okayamalite (Ca2B2SiO7) was studied in LDA, where its calculated energy gap equals 5.73 eV. orthorhombic KPbF2Br (space group Cmcm) was studied in LDA, where its calculated energy gap equals 3.75 eV. ilmenite-type CaSnO3 was studied in LDA, where its calculated energy gap equals 3.08 eV. Measurements on it find a band gap of 4.4 eV (powder, optical absorption). Within rVV10, a sheet of ScGeSe3 (space group Cmc21) (2 layers) is found to have a calculated energy gap of 0.00 eV. The (11-20) surface of Cs5CuSb2 (space group R-3m) (6.3 Å film) was studied in HSE06, where its calculated energy gap equals 0.56 eV. Within HSE06, monoclinic SbTeSe (space group C2/m) is found to have a calculated energy gap of 0.55 eV. A (010) slab of orthorhombic Pt5NiGe4 (space group Amm2) (film thickness 5.2 Å) was studied in PBEsol, where its calculated energy gap equals 0.00 eV. Within AM05, a (010) slab of monoclinic Ba3Ag2Sn2 (space group C2/m) (film thickness 9.9 Å) is found to have a calculated energy gap of 0.00 eV. A (101) slab of tetragonal Ti3Mo2Zn (space group P4/mmm) (film thickness 12.0 Å) was studied in HSE06, where its calculated energy gap equals 0.00 eV. Within HSE06, monoclinic Nb3Rh7 (space group C2/m) is found to have a calculated energy gap of 0.00 eV. Within r2SCAN, tetragonal ZnAl (space group P4/nmm) is found to have a calculated energy gap of 0.00 eV. Within r2SCAN, a (001) slab of tetragonal SnGe2 (space group I4_1/amd) (hydrogen-terminated film, 9.0 Å thick) is found to have a calculated energy gap of 0.72 eV. Zr5Fe4Rh (space group P4/mmm) was studied in PBEsol, where its calculated energy gap equals 0.00 eV. Within r2SCAN+SOC, tetragonal MoAl4 (space group I4/m) is found to have a calculated energy gap of 0.00 eV. Within mBEEF, monoclinic TaWCo3 (space group Cc) is found to have a calculated energy gap of 0.00 eV. The (010) surface of SrYCuS3 (space group P21/m) (7.7 Å film) was studied in HSE06, where its calculated energy gap equals 2.85 eV. Within HSE06, a (010) slab of orthorhombic CaYRhGa (space group Amm2) (film thickness 6.0 Å) is found to have a calculated energy gap of 0.00 eV. orthorhombic K2HfH2F4 (space group Amm2) was studied in DD-PBE0, where its calculated energy gap equals 6.43 eV. A (110) slab of tetragonal VMo4Ir5 (space group P4/mmm) (film thickness 7.7 Å) was studied in HISS, where its calculated energy gap equals 0.00 eV. Within BLYP, a (110)-oriented film of LaAu2 (thickness ~8 Å, Pt replacing the outermost Au atoms) is found to have a calculated energy gap of 0.00 eV. Within HSE12s, a (010) slab of monoclinic RbHgF2Br (space group P2_1/m) (film thickness 9.7 Å) is found to have a calculated energy gap of 4.13 eV. tetragonal RuZn4Cd2 (space group I4/mmm) was studied in HSE06, where its calculated energy gap equals 0.00 eV. Within HSE06+D3, In3GaSe3S (space group P1) is found to have a calculated energy gap of 1.46 eV. monoclinic SiS2 (space group C2/c) was studied in r2SCAN+D4, where its calculated energy gap equals 3.14 eV.